crystal  space group  case  lab value  theory  remark  volume [Å³/atom]
indium(I) bromide  Pm3̄m, cubic  -  InBr (Cmcm): volume 32.67 Å³/atom (diffraction)  PET-OMAD-S (machine-learned potential)  -  29.1
BiInAu₁₀  C2, monoclinic  (100) plane strained biaxially by -0.5%  -  PBE  -  19.5
TaGeSi  P3₂12, trigonal  (112̄0) plane strained biaxially by +2%  -  PBE  -  16.0
WPO₅  Pnma, orthorhombic  -  WPO5 (Pna21): volume 13.67 Å³/atom (diffraction)  PBEsol  -  14.2
wurtzite aluminum arsenide  -  (0001) plane strained biaxially by +1.5%  unstrained AlAs (F-43m): volume 22.67 Å³/atom (diffraction)  LDA  -  23.0
MnAl2B6  C2/m  -  -  PBEsol  -  8.1
TaNi2  I4/mmm  at 5 GPa  TaNi2 (I4/mmm) at ambient pressure: volume 13.23 Å³/atom (diffraction)  EAM (force field)  doubtful: it relaxed to a cell whose proportions differ from the given one's by over 8%  12.3
GaCu₂BS₄  I4̄, tetragonal  -  -  PBEsol  -  15.9